First-principles data

Q: What does DFT (PBEsol) give for F6 P1 Tl1 (R-3m, #166) (biaxial ε∥ = +1.6%, (0001) plane)?
A: The average high-frequency dielectric constant is 2.233, the orientationally averaged refractive index in the long-wavelength limit is 1.494, the ne − no is 0.049 and the frequency of the lowest Γ-point optical mode (negative values denote imaginary frequencies) is 25.25 cm^-1.

Task: estimate the DFT (r2SCAN) result for ZrGeO4 (I41md).
Answer: atomic volume 11.1 Å³/atom
Experimentally, ZrGeO4 (I41/a) has a volume of 10.41 Å³/atom (diffraction).